| Compound | Symmetry | Case | Theory | Remark | Result | expt. |
|---|---|---|---|---|---|---|
| NiGe2O6 | P42/mnm | temperature: 300 | r²SCAN | - | largest eigenvalue of κ_lat (r2SCAN, phonon BTE, T = 300 K) 43.89 W m⁻¹ K⁻¹; r2SCAN-BTE orientationally averaged lattice thermal conductivity at 300 K in the isotopically pure limit 37.89 W m⁻¹ K⁻¹; 4-phonon to total scattering rate ratio for heat-carrying modes (phonon BTE, r2SCAN, 300 K) 4.3 %; phonon mean free path at which the normalized cumulative κL reaches 0.5 (BTE with r2SCAN, T = 300 K) 80.7 nm; aa component of the lattice thermal conductivity tensor at 300 K (BTE with r2SCAN force constants) 31.60 W m⁻¹ K⁻¹; phonon thermal conductivity along b at 300 K from r²SCAN Boltzmann transport calculations 31.60 W m⁻¹ K⁻¹ | - |
| Cs2Si2O3Se2 | P-43m | temperature: 300 | r²SCAN | - | largest eigenvalue of κ_lat (r2SCAN, phonon BTE, T = 300 K) 0.42 W m⁻¹ K⁻¹; r2SCAN-BTE orientationally averaged lattice thermal conductivity at 300 K in the isotopically pure limit 0.43 W m⁻¹ K⁻¹; 4-phonon to total scattering rate ratio for heat-carrying modes (phonon BTE, r2SCAN, 300 K) 27.0 %; phonon mean free path at which the normalized cumulative κL reaches 0.5 (BTE with r2SCAN, T = 300 K) 12.6 nm; aa component of the lattice thermal conductivity tensor at 300 K (BTE with r2SCAN force constants) 0.42 W m⁻¹ K⁻¹; phonon thermal conductivity along b at 300 K from r²SCAN Boltzmann transport calculations 0.42 W m⁻¹ K⁻¹ | - |
| Cu9Cd3SnSb3S13 | R3c, rhombohedral | - | r²SCAN | - | largest eigenvalue of κ_lat (r2SCAN, phonon BTE, T = 300 K) 0.84 W m⁻¹ K⁻¹ | - |
| AlAsO4 | Cmmm | temperature: 300 | r²SCAN | - | largest eigenvalue of κ_lat (r2SCAN, phonon BTE, T = 300 K) 66.91 W m⁻¹ K⁻¹; r2SCAN-BTE orientationally averaged lattice thermal conductivity at 300 K in the isotopically pure limit 48.29 W m⁻¹ K⁻¹; 4-phonon to total scattering rate ratio for heat-carrying modes (phonon BTE, r2SCAN, 300 K) 3.5 %; phonon mean free path at which the normalized cumulative κL reaches 0.5 (BTE with r2SCAN, T = 300 K) 66.1 nm; aa component of the lattice thermal conductivity tensor at 300 K (BTE with r2SCAN force constants) 51.49 W m⁻¹ K⁻¹; phonon thermal conductivity along b at 300 K from r²SCAN Boltzmann transport calculations 26.18 W m⁻¹ K⁻¹ | - |
| h-MgO | P63/mmc | temperature: 300 | r²SCAN | - | largest eigenvalue of κ_lat (r2SCAN, phonon BTE, T = 300 K) 128.95 W m⁻¹ K⁻¹; r2SCAN-BTE orientationally averaged lattice thermal conductivity at 300 K in the isotopically pure limit 88.56 W m⁻¹ K⁻¹; 4-phonon to total scattering rate ratio for heat-carrying modes (phonon BTE, r2SCAN, 300 K) 5.6 %; phonon mean free path at which the normalized cumulative κL reaches 0.5 (BTE with r2SCAN, T = 300 K) 87.9 nm; aa component of the lattice thermal conductivity tensor at 300 K (BTE with r2SCAN force constants) 58.34 W m⁻¹ K⁻¹; phonon thermal conductivity along b at 300 K from r²SCAN Boltzmann transport calculations 58.34 W m⁻¹ K⁻¹ | MgO (Fm-3m): thermal conductivity 38 W/(m K) (ceramic, 298 K) |
| KPb4LaSe6 | I41/amd, tetragonal | temperature: 300 | r2SCAN+rVV10 | - | largest eigenvalue of κ_lat (r2SCAN, phonon BTE, T = 300 K) 1.47 W m⁻¹ K⁻¹; r2SCAN-BTE orientationally averaged lattice thermal conductivity at 300 K in the isotopically pure limit 1.31 W m⁻¹ K⁻¹; 4-phonon to total scattering rate ratio for heat-carrying modes (phonon BTE, r2SCAN, 300 K) 16.1 %; phonon mean free path at which the normalized cumulative κL reaches 0.5 (BTE with r2SCAN, T = 300 K) 4.3 nm; aa component of the lattice thermal conductivity tensor at 300 K (BTE with r2SCAN force constants) 1.47 W m⁻¹ K⁻¹; phonon thermal conductivity along b at 300 K from r²SCAN Boltzmann transport calculations 1.47 W m⁻¹ K⁻¹ | - |
| zinc-blende magnesium telluride | - | temperature: 300 | r2SCAN+rVV10 | - | largest eigenvalue of κ_lat (r2SCAN, phonon BTE, T = 300 K) 15.37 W m⁻¹ K⁻¹; r2SCAN-BTE orientationally averaged lattice thermal conductivity at 300 K in the isotopically pure limit 16.14 W m⁻¹ K⁻¹; 4-phonon to total scattering rate ratio for heat-carrying modes (phonon BTE, r2SCAN, 300 K) 17.8 %; phonon mean free path at which the normalized cumulative κL reaches 0.5 (BTE with r2SCAN, T = 300 K) 122.6 nm; aa component of the lattice thermal conductivity tensor at 300 K (BTE with r2SCAN force constants) 15.37 W m⁻¹ K⁻¹; phonon thermal conductivity along b at 300 K from r²SCAN Boltzmann transport calculations 15.37 W m⁻¹ K⁻¹ | - |
| Ba2MgO3 | C2/c | - | r²SCAN | - | largest eigenvalue of κ_lat (r2SCAN, phonon BTE, T = 300 K) 2.21 W m⁻¹ K⁻¹ | - |
| Be2SeS | P-4m2 | temperature: 300 | r²SCAN | - | largest eigenvalue of κ_lat (r2SCAN, phonon BTE, T = 300 K) 85.89 W m⁻¹ K⁻¹; r2SCAN-BTE orientationally averaged lattice thermal conductivity at 300 K in the isotopically pure limit 99.56 W m⁻¹ K⁻¹; 4-phonon to total scattering rate ratio for heat-carrying modes (phonon BTE, r2SCAN, 300 K) 4.4 %; phonon mean free path at which the normalized cumulative κL reaches 0.5 (BTE with r2SCAN, T = 300 K) 222.5 nm; aa component of the lattice thermal conductivity tensor at 300 K (BTE with r2SCAN force constants) 85.89 W m⁻¹ K⁻¹; phonon thermal conductivity along b at 300 K from r²SCAN Boltzmann transport calculations 85.89 W m⁻¹ K⁻¹ | - |
| GaAl2As3 | Imm2 | temperature: 300 | r²SCAN | - | largest eigenvalue of κ_lat (r2SCAN, phonon BTE, T = 300 K) 49.03 W m⁻¹ K⁻¹; r2SCAN-BTE orientationally averaged lattice thermal conductivity at 300 K in the isotopically pure limit 45.78 W m⁻¹ K⁻¹; 4-phonon to total scattering rate ratio for heat-carrying modes (phonon BTE, r2SCAN, 300 K) 9.8 %; phonon mean free path at which the normalized cumulative κL reaches 0.5 (BTE with r2SCAN, T = 300 K) 353.9 nm; aa component of the lattice thermal conductivity tensor at 300 K (BTE with r2SCAN force constants) 49.03 W m⁻¹ K⁻¹; phonon thermal conductivity along b at 300 K from r²SCAN Boltzmann transport calculations 42.87 W m⁻¹ K⁻¹ | - |
| ZnAl2GeSb4 | Pmn21, orthorhombic | - | r2SCAN+rVV10 | - | largest eigenvalue of κ_lat (r2SCAN, phonon BTE, T = 300 K) 23.38 W m⁻¹ K⁻¹ | - |
| InSiSe3 | P-31m, trigonal | - | r2SCAN+rVV10 | - | largest eigenvalue of κ_lat (r2SCAN, phonon BTE, T = 300 K) 4.26 W m⁻¹ K⁻¹ | - |
| Al3SbTe3 | Amm2 | temperature: 300 | r2SCAN+rVV10 | - | largest eigenvalue of κ_lat (r2SCAN, phonon BTE, T = 300 K) 6.45 W m⁻¹ K⁻¹; r2SCAN-BTE orientationally averaged lattice thermal conductivity at 300 K in the isotopically pure limit 3.89 W m⁻¹ K⁻¹; 4-phonon to total scattering rate ratio for heat-carrying modes (phonon BTE, r2SCAN, 300 K) 17.0 %; phonon mean free path at which the normalized cumulative κL reaches 0.5 (BTE with r2SCAN, T = 300 K) 24.5 nm; aa component of the lattice thermal conductivity tensor at 300 K (BTE with r2SCAN force constants) 6.45 W m⁻¹ K⁻¹; phonon thermal conductivity along b at 300 K from r²SCAN Boltzmann transport calculations 2.96 W m⁻¹ K⁻¹ | - |
| red lead | Pbam, orthorhombic | - | r²SCAN | - | largest eigenvalue of κ_lat (r2SCAN, phonon BTE, T = 300 K) 3.04 W m⁻¹ K⁻¹ | - |
| MgSb2 | I4122, tetragonal | temperature: 300 | r2SCAN+rVV10 | - | largest eigenvalue of κ_lat (r2SCAN, phonon BTE, T = 300 K) 4.23 W m⁻¹ K⁻¹; r2SCAN-BTE orientationally averaged lattice thermal conductivity at 300 K in the isotopically pure limit 3.50 W m⁻¹ K⁻¹; 4-phonon to total scattering rate ratio for heat-carrying modes (phonon BTE, r2SCAN, 300 K) 11.5 %; phonon mean free path at which the normalized cumulative κL reaches 0.5 (BTE with r2SCAN, T = 300 K) 51.9 nm; aa component of the lattice thermal conductivity tensor at 300 K (BTE with r2SCAN force constants) 3.08 W m⁻¹ K⁻¹; phonon thermal conductivity along b at 300 K from r²SCAN Boltzmann transport calculations 3.08 W m⁻¹ K⁻¹ | - |
| InGa3S4 | Pnma, orthorhombic | temperature: 300 | r2SCAN+rVV10 | - | largest eigenvalue of κ_lat (r2SCAN, phonon BTE, T = 300 K) 15.43 W m⁻¹ K⁻¹; r2SCAN-BTE orientationally averaged lattice thermal conductivity at 300 K in the isotopically pure limit 7.56 W m⁻¹ K⁻¹; 4-phonon to total scattering rate ratio for heat-carrying modes (phonon BTE, r2SCAN, 300 K) 7.0 %; phonon mean free path at which the normalized cumulative κL reaches 0.5 (BTE with r2SCAN, T = 300 K) 72.4 nm; aa component of the lattice thermal conductivity tensor at 300 K (BTE with r2SCAN force constants) 3.61 W m⁻¹ K⁻¹; phonon thermal conductivity along b at 300 K from r²SCAN Boltzmann transport calculations 15.43 W m⁻¹ K⁻¹ | - |
| CsInSi7Te12 | P1, triclinic | temperature: 300 | r²SCAN | - | largest eigenvalue of κ_lat (r2SCAN, phonon BTE, T = 300 K) 0.19 W m⁻¹ K⁻¹; r2SCAN-BTE orientationally averaged lattice thermal conductivity at 300 K in the isotopically pure limit 0.18 W m⁻¹ K⁻¹; 4-phonon to total scattering rate ratio for heat-carrying modes (phonon BTE, r2SCAN, 300 K) 29.5 %; phonon mean free path at which the normalized cumulative κL reaches 0.5 (BTE with r2SCAN, T = 300 K) 7.5 nm; aa component of the lattice thermal conductivity tensor at 300 K (BTE with r2SCAN force constants) 0.16 W m⁻¹ K⁻¹; phonon thermal conductivity along b at 300 K from r²SCAN Boltzmann transport calculations 0.18 W m⁻¹ K⁻¹ | - |
| MgAl2GeN4 | I-42m, tetragonal | - | r²SCAN | - | largest eigenvalue of κ_lat (r2SCAN, phonon BTE, T = 300 K) 93.58 W m⁻¹ K⁻¹ | - |
| KBeP | Pnma, orthorhombic | temperature: 300 | r2SCAN+rVV10 | - | largest eigenvalue of κ_lat (r2SCAN, phonon BTE, T = 300 K) 9.34 W m⁻¹ K⁻¹; r2SCAN-BTE orientationally averaged lattice thermal conductivity at 300 K in the isotopically pure limit 4.06 W m⁻¹ K⁻¹; 4-phonon to total scattering rate ratio for heat-carrying modes (phonon BTE, r2SCAN, 300 K) 22.0 %; phonon mean free path at which the normalized cumulative κL reaches 0.5 (BTE with r2SCAN, T = 300 K) 7.8 nm; aa component of the lattice thermal conductivity tensor at 300 K (BTE with r2SCAN force constants) 1.35 W m⁻¹ K⁻¹; phonon thermal conductivity along b at 300 K from r²SCAN Boltzmann transport calculations 9.34 W m⁻¹ K⁻¹ | - |
| NaNbO2 | P63/mmc | temperature: 300 | r²SCAN | - | largest eigenvalue of κ_lat (r2SCAN, phonon BTE, T = 300 K) 41.87 W m⁻¹ K⁻¹; r2SCAN-BTE orientationally averaged lattice thermal conductivity at 300 K in the isotopically pure limit 30.86 W m⁻¹ K⁻¹; 4-phonon to total scattering rate ratio for heat-carrying modes (phonon BTE, r2SCAN, 300 K) 6.5 %; phonon mean free path at which the normalized cumulative κL reaches 0.5 (BTE with r2SCAN, T = 300 K) 41.6 nm; aa component of the lattice thermal conductivity tensor at 300 K (BTE with r2SCAN force constants) 41.87 W m⁻¹ K⁻¹; phonon thermal conductivity along b at 300 K from r²SCAN Boltzmann transport calculations 41.87 W m⁻¹ K⁻¹ | - |
| aluminum niobate | I41md, tetragonal | temperature: 300 | r²SCAN | - | largest eigenvalue of κ_lat (r2SCAN, phonon BTE, T = 300 K) 7.19 W m⁻¹ K⁻¹; r2SCAN-BTE orientationally averaged lattice thermal conductivity at 300 K in the isotopically pure limit 6.64 W m⁻¹ K⁻¹; 4-phonon to total scattering rate ratio for heat-carrying modes (phonon BTE, r2SCAN, 300 K) 10.2 %; phonon mean free path at which the normalized cumulative κL reaches 0.5 (BTE with r2SCAN, T = 300 K) 11.1 nm; aa component of the lattice thermal conductivity tensor at 300 K (BTE with r2SCAN force constants) 7.19 W m⁻¹ K⁻¹; phonon thermal conductivity along b at 300 K from r²SCAN Boltzmann transport calculations 7.19 W m⁻¹ K⁻¹ | AlNbO4 (C2/m): thermal conductivity 2 W/(m K) (polycrystal, 90.6% dense, 298 K, laser flash with DSC heat capacity) |
| La2RhIrO6 | C2/m | temperature: 300 | r²SCAN | - | largest eigenvalue of κ_lat (r2SCAN, phonon BTE, T = 300 K) 26.66 W m⁻¹ K⁻¹; r2SCAN-BTE orientationally averaged lattice thermal conductivity at 300 K in the isotopically pure limit 18.18 W m⁻¹ K⁻¹; 4-phonon to total scattering rate ratio for heat-carrying modes (phonon BTE, r2SCAN, 300 K) 4.1 %; phonon mean free path at which the normalized cumulative κL reaches 0.5 (BTE with r2SCAN, T = 300 K) 44.0 nm; aa component of the lattice thermal conductivity tensor at 300 K (BTE with r2SCAN force constants) 12.32 W m⁻¹ K⁻¹; phonon thermal conductivity along b at 300 K from r²SCAN Boltzmann transport calculations 26.66 W m⁻¹ K⁻¹ | - |
| IrSiS | P21/c, monoclinic | temperature: 300 | r2SCAN+rVV10 | - | largest eigenvalue of κ_lat (r2SCAN, phonon BTE, T = 300 K) 36.94 W m⁻¹ K⁻¹; r2SCAN-BTE orientationally averaged lattice thermal conductivity at 300 K in the isotopically pure limit 34.06 W m⁻¹ K⁻¹; 4-phonon to total scattering rate ratio for heat-carrying modes (phonon BTE, r2SCAN, 300 K) 2.0 %; phonon mean free path at which the normalized cumulative κL reaches 0.5 (BTE with r2SCAN, T = 300 K) 219.3 nm; aa component of the lattice thermal conductivity tensor at 300 K (BTE with r2SCAN force constants) 30.23 W m⁻¹ K⁻¹; phonon thermal conductivity along b at 300 K from r²SCAN Boltzmann transport calculations 36.94 W m⁻¹ K⁻¹ | - |
| Sc4SeS5 | Pmmm, orthorhombic | temperature: 300, grain: 20 | r2SCAN+rVV10 | - | largest eigenvalue of κ_lat (r2SCAN, phonon BTE, T = 300 K) 12.28 W m⁻¹ K⁻¹; r2SCAN-BTE orientationally averaged lattice thermal conductivity at 300 K in the isotopically pure limit 9.39 W m⁻¹ K⁻¹; 4-phonon to total scattering rate ratio for heat-carrying modes (phonon BTE, r2SCAN, 300 K) 9.8 %; phonon mean free path at which the normalized cumulative κL reaches 0.5 (BTE with r2SCAN, T = 300 K) 31.5 nm; aa component of the lattice thermal conductivity tensor at 300 K (BTE with r2SCAN force constants) 12.28 W m⁻¹ K⁻¹; phonon thermal conductivity along b at 300 K from r²SCAN Boltzmann transport calculations 9.84 W m⁻¹ K⁻¹ | - |
| MnGe3O8 | Cmmm, orthorhombic | temperature: 300 | r²SCAN | without scattering by spins | largest eigenvalue of κ_lat (r2SCAN, phonon BTE, T = 300 K) 51.88 W m⁻¹ K⁻¹; r2SCAN-BTE orientationally averaged lattice thermal conductivity at 300 K in the isotopically pure limit 41.87 W m⁻¹ K⁻¹; aa component of the lattice thermal conductivity tensor at 300 K (BTE with r2SCAN force constants) 36.18 W m⁻¹ K⁻¹; phonon thermal conductivity along b at 300 K from r²SCAN Boltzmann transport calculations 32.31 W m⁻¹ K⁻¹; lattice thermal conductivity along the c axis at 300 K (BTE, r2SCAN) 51.88 W m⁻¹ K⁻¹ | - |
| TiAuIn | F-43m, cubic | temperature: 300 | r²SCAN | - | largest eigenvalue of κ_lat (r2SCAN, phonon BTE, T = 300 K) 13.15 W m⁻¹ K⁻¹; r2SCAN-BTE orientationally averaged lattice thermal conductivity at 300 K in the isotopically pure limit 13.21 W m⁻¹ K⁻¹; 4-phonon to total scattering rate ratio for heat-carrying modes (phonon BTE, r2SCAN, 300 K) 6.7 %; phonon mean free path at which the normalized cumulative κL reaches 0.5 (BTE with r2SCAN, T = 300 K) 152.0 nm; aa component of the lattice thermal conductivity tensor at 300 K (BTE with r2SCAN force constants) 13.15 W m⁻¹ K⁻¹; phonon thermal conductivity along b at 300 K from r²SCAN Boltzmann transport calculations 13.15 W m⁻¹ K⁻¹ | - |
| MgHf(BO3)2 | R-3, rhombohedral | temperature: 300 | r²SCAN | - | largest eigenvalue of κ_lat (r2SCAN, phonon BTE, T = 300 K) 9.98 W m⁻¹ K⁻¹; r2SCAN-BTE orientationally averaged lattice thermal conductivity at 300 K in the isotopically pure limit 9.43 W m⁻¹ K⁻¹; 4-phonon to total scattering rate ratio for heat-carrying modes (phonon BTE, r2SCAN, 300 K) 3.8 %; phonon mean free path at which the normalized cumulative κL reaches 0.5 (BTE with r2SCAN, T = 300 K) 40.5 nm; aa component of the lattice thermal conductivity tensor at 300 K (BTE with r2SCAN force constants) 9.98 W m⁻¹ K⁻¹; phonon thermal conductivity along b at 300 K from r²SCAN Boltzmann transport calculations 9.98 W m⁻¹ K⁻¹ | - |
| MoS2 | P63/mmc | temperature: 300 | r2SCAN+rVV10 | - | largest eigenvalue of κ_lat (r2SCAN, phonon BTE, T = 300 K) 99.93 W m⁻¹ K⁻¹; r2SCAN-BTE orientationally averaged lattice thermal conductivity at 300 K in the isotopically pure limit 81.45 W m⁻¹ K⁻¹; 4-phonon to total scattering rate ratio for heat-carrying modes (phonon BTE, r2SCAN, 300 K) 1.7 %; phonon mean free path at which the normalized cumulative κL reaches 0.5 (BTE with r2SCAN, T = 300 K) 157.2 nm; aa component of the lattice thermal conductivity tensor at 300 K (BTE with r2SCAN force constants) 99.93 W m⁻¹ K⁻¹; phonon thermal conductivity along b at 300 K from r²SCAN Boltzmann transport calculations 99.93 W m⁻¹ K⁻¹ | thermal conductivity 110 W/(m K) (in the basal plane, 295 K, time-resolved magneto-optic Kerr effect) |
| cobaltite (cobalt sulfarsenide) | - | temperature: 300 | r2SCAN+rVV10 | - | largest eigenvalue of κ_lat (r2SCAN, phonon BTE, T = 300 K) 34.83 W m⁻¹ K⁻¹; r2SCAN-BTE orientationally averaged lattice thermal conductivity at 300 K in the isotopically pure limit 32.07 W m⁻¹ K⁻¹; 4-phonon to total scattering rate ratio for heat-carrying modes (phonon BTE, r2SCAN, 300 K) 3.2 %; phonon mean free path at which the normalized cumulative κL reaches 0.5 (BTE with r2SCAN, T = 300 K) 84.4 nm; aa component of the lattice thermal conductivity tensor at 300 K (BTE with r2SCAN force constants) 31.44 W m⁻¹ K⁻¹; phonon thermal conductivity along b at 300 K from r²SCAN Boltzmann transport calculations 29.33 W m⁻¹ K⁻¹ | - |
| CaCdZnSb2 | P3m1, trigonal | temperature: 300 | r²SCAN | - | largest eigenvalue of κ_lat (r2SCAN, phonon BTE, T = 300 K) 1.57 W m⁻¹ K⁻¹; r2SCAN-BTE orientationally averaged lattice thermal conductivity at 300 K in the isotopically pure limit 1.26 W m⁻¹ K⁻¹; 4-phonon to total scattering rate ratio for heat-carrying modes (phonon BTE, r2SCAN, 300 K) 17.7 %; phonon mean free path at which the normalized cumulative κL reaches 0.5 (BTE with r2SCAN, T = 300 K) 23.0 nm; aa component of the lattice thermal conductivity tensor at 300 K (BTE with r2SCAN force constants) 1.57 W m⁻¹ K⁻¹; phonon thermal conductivity along b at 300 K from r²SCAN Boltzmann transport calculations 1.57 W m⁻¹ K⁻¹ | - |
| Zn4Se3S | P-43m, cubic | - | r²SCAN | - | largest eigenvalue of κ_lat (r2SCAN, phonon BTE, T = 300 K) 16.89 W m⁻¹ K⁻¹ | - |
| Al4GeAs2Se | I-4, tetragonal | temperature: 300 | r²SCAN | - | largest eigenvalue of κ_lat (r2SCAN, phonon BTE, T = 300 K) 35.93 W m⁻¹ K⁻¹; r2SCAN-BTE orientationally averaged lattice thermal conductivity at 300 K in the isotopically pure limit 37.22 W m⁻¹ K⁻¹; 4-phonon to total scattering rate ratio for heat-carrying modes (phonon BTE, r2SCAN, 300 K) 8.8 %; phonon mean free path at which the normalized cumulative κL reaches 0.5 (BTE with r2SCAN, T = 300 K) 268.1 nm; aa component of the lattice thermal conductivity tensor at 300 K (BTE with r2SCAN force constants) 35.93 W m⁻¹ K⁻¹; phonon thermal conductivity along b at 300 K from r²SCAN Boltzmann transport calculations 35.93 W m⁻¹ K⁻¹ | - |